Within r2SCAN, SiC (silicon carbide) [P3m1] is found to have a calculated bandgap of 2.12 eV. When SiC (6H) is measured, the band gap is 3.02 eV (below 5 K).
BaSnO$_3$ (barium tin oxide) [R32] was studied in HSE06@PBE, where its calculated bandgap equals 2.53 eV. In experiments on BaSnO3 (cubic perovskite, Pm-3m), the band gap is 2.97 eV (single crystal, 300 K, STEM-EELS).
Within mBJ, O$_3$PbRb$_2$ [Cmc2$_1$] (-2% (001) biaxial strain) is found to have a calculated bandgap of 2.61 eV.
Within HSE06, AsBInN [P3m1] is found to have a calculated bandgap of 0.00 eV.
CdSeSnTe [R3m] (lattice parameters set to PbSnSeTe values) was studied in LDA, where its calculated bandgap equals 0.00 eV.
rhombohedral Al4C3 [R-3m] (+1.5% biaxial strain in the (0001) plane) was studied in r2SCAN, where its calculated bandgap equals 1.69 eV. In the lab, unstrained Al4C3 (R-3m) shows a band gap of 2.3 eV (single crystal, optical absorption).
Within rVV10, CGeSnZr [R3m] is found to have a calculated bandgap of 0.00 eV.
GaH$_6$K$_2$Li [Fm-3m] (at p = 3 GPa) was studied in rSCAN, where its calculated bandgap equals 1.56 eV.
GaInSe$_2$ [I222] was studied in HSE06, where its calculated bandgap equals 0.50 eV.
Within LDA (VWN), Ni$_2$SiO$_4$ (nickel(II) orthosilicate) [Fd-3m] (spin-paired calculation) is found to have a calculated bandgap of 0.00 eV.
Within PBE, KNbS$_3$ [R3m] is found to have a calculated bandgap of 0.50 eV.
Al$_2$N$_5$ScY$_2$ [R3m] was studied in MS2, where its calculated bandgap equals 2.37 eV.
Pb2TiSnO6 [Fm-3m] (+3% uniaxial strain along [001]) was studied in TPSS, where its calculated bandgap equals 2.37 eV.
Within revTPSS, Al$_5$RuW$_2$ [P4/mmm] is found to have a calculated bandgap of 0.00 eV.
Pb2STe [P4/nmm] (at 4.5 GPa) was studied in mBJ, where its calculated bandgap equals 0.58 eV.
ZnTe [F-43m] (-4.5% uniaxial strain along [110], other dimensions held) was studied in PBE0, where its calculated bandgap equals 2.60 eV. Experimentally, unstrained ZnTe (F-43m) has a band gap of 2.26 eV (298 K).